DFT results

[GGA-PBEsol] W-Nb compound WNb3 (space group Pmmm), tantalum substituting for niobium (TaNb) (site 2 of 3), -0.8% (100) biaxial strain ({110} of the parent cubic lattice), 1 out of 24 replaced: density of states within about 0.4 eV of the Fermi energy = 0.982 states/eV per atom
[PET-OMat-S (machine-learned potential)] Ti-Nb-Fe compound TiNbFe4 (space group P63mc): enthalpy of formation = -0.2 eV/atom
[r2SCAN+D3(BJ)-ATM] δ-AuSn(10-10) surface, 15.3 Å thick layer: density of states within about 0.2 eV of the Fermi energy = 0.425 states/eV per atom
[PET-OMAD-S+D3(BJ) (machine-learned potential)] Mg4AsBr3Cl2 (space group P-62m): Voigt–Reuss–Hill shear modulus = 9.99 GPa, Young's modulus E in the Hill approximation = 27.40 GPa, C11 = 47.44 GPa, C12 = 43.06 GPa, C13 = 11.95 GPa, C33 = 90.95 GPa
[SCAN] thortveitite-type indium disilicate: calculated band-gap energy = 3.5 eV
[r²SCAN] ε-FeSi-type nickel monosilicide(001) surface, 6.7 Å thick layer: γ_surf = 1.0 J m⁻²
[r²SCAN] Pd-Au-Sn compound PdAuSn8 (space group C222), (010) facet, 11.5 Å thick layer: WF = 4.1 eV
[GGA-PBEsol] AgCuAs2S2 (space group Pmn21), neutral copper-on-sulfur antisite defect (CuS) (next to 3 Ag and 1 As), 24 atoms per supercell, pure elements as reference (remark: doubtful: it includes the strain energy of another functional's geometry): energy of formation = 2.6 eV
[PBE+D4] Ga7Te10 (space group R32), neutral Ga vacancy (site 1 of 3), 34-atom cell: calculated widest gap in the density of states around EF = 0.657 eV, calculated HOMO-LUMO gap = 0.000 eV
[GGA-PBEsol] dizirconium silicide(100) surface (space group I4/mcm), 9.8 Å thick layer: density of states within about 0.2 eV of the Fermi energy = 0.780 states/eV per atom
[GGA-PBEsol] In2Ga (space group Fmmm), (010) surface, 4.8 Å film: γ_surf = 0.5 J m⁻²
[PBE+D3] In2GaAs3 (space group P3m1), (11-20) surface, 8.4 Å film (remark: doubtful: it includes the strain energy of another functional's geometry): γ_surf = 0.6 J m⁻²
[SevenNet-0 (machine-learned potential)] Ag10SbPS8 (space group Cm): cell volume per atom = 23 Å^3/atom
[GGA-PBEsol] Mn-Fe-Pd-Ni compound MnFePdNi (space group P4mm), (110) facet, 3.8 Å thick layer: ⟨dNN⟩ = 2.419 Å, film thickness t from the outermost nuclear positions = 2.071 Å, shortest interatomic distance = 2.312 Å
[PBE+D3(BJ)] Bi2InSbTe3Se3 (space group Cm): enthalpy of formation = -0.3 eV/atom
[MACE-MPA-0 (machine-learned potential)] NaCl-type thorium mononitride, bromine substituting for nitrogen (BrN), substitution level 1/16: energy of substitution = 3.4 eV
[GGA-PBEsol] Ru-Ir compound Ru3Ir (space group Imm2), (100) facet, 8.1 Å thick layer: calculated band-gap energy = 0.0 eV
[Stillinger-Weber (force field)] ZnCd2Hg3S3Te3 (space group Cm): B0 = 58 GPa
[PET-MAD-S 1.6 (machine-learned potential)] Na-Li compound Na5Li (space group P-3m1): cell volume per atom = 35 Å^3/atom
[GGA-PBEsol] ordered Cd0.8Hg0.2Te0.4Se0.6 (space group Cm): excess enthalpy over a mechanical mixture of Imm2 Cd4HgTe5 and Imm2 Cd4HgSe5 = 12.39 meV per atom
[GGA-PBEsol] Tl3Br2I (space group P-6m2), neutral thallium vacancy (VTl) (next to 3 Br and 3 I), calculated in a cell of 24 atoms (remark: doubtful: the moment doesn't fit the electron count, so bands are partly filled on this k-mesh): total spin magnetic moment of the cell = 0.578 μ_B, maximum local spin moment = 0.050 μ_B
[MACE-MPA-0 (machine-learned potential)] Zr-Pt-Zn compound Zr4PtZn (space group C2/m), (100) facet, 16.1 Å thick layer (remark: doubtful: the cell's symmetry or starting geometry may have kept it from a lower structure): γ_surf = 1.9 J m⁻²
[GGA-PBEsol] ordered Hf0.25Zr0.25Ti0.5O2 (space group P2), niobium substituting for titanium (NbTi) (site 2 of 2), substitution level 1/4: energy of substitution = 1.9 eV
[GGA-PBE] ordered Ga0.25Al0.75N(010) surface (space group Cm), 6.3 Å thick layer: electron affinity (EA) = 3.2 eV
[PET-MAD-S 1.6 (machine-learned potential)] TaSi4C5 (space group P3m1), neutral Si-on-Ta antisite, 40-atom cell, from the pure elements: energy of formation = -0.4 eV
[GGA-PBEsol] BeZn2S3 (space group P3m1), (11-20) surface, 3.7 Å film: electron affinity (EA) = 3.0 eV
[optB86b-vdW+U] K2MgNiF6 (potassium magnesium nickel fluoride) (space group P4/mmm): maximum local spin moment = 1.851 μ_B
[PBE+D3(BJ)] Cu2WS2Se2 (space group Fmm2), sheet, 2 layers: ⟨dNN⟩ = 2.298 Å, thickness between the outermost atoms = 7.867 Å, average spacing between adjacent layers = 5.128 Å
[PET-OMAD-S (machine-learned potential)] hexagonal close-packed lutetium: cell volume per atom = 27 Å^3/atom; vs measured: volume = 29.50 Å³/atom (diffraction)
[LDA] Cs2TlInF6 (cesium thallium indium fluoride) (space group Fm-3m) (remark: doubtful: the cell and its end members may not have kept one structure): excess enthalpy over a mechanical mixture of Fm-3m CsTlF3 and Fm-3m CsInF3 = -153.5 meV per atom
[GGA-PBEsol] HfTi2N3 (hafnium titanium nitride) (space group P-3m1), neutral hafnium vacancy (VHf), calculated in a cell of 24 atoms: mean radial shift ⟨Δr⟩ of the defect's first neighbours (negative if inward) = 0.061 Å, maximum atomic displacement in the host lattice = 0.095 Å
[GGA-PBE] ordered GaAs0.6Sb0.4(100) surface (space group C2), 4.7 Å thick layer: γ_surf = 0.8 J m⁻²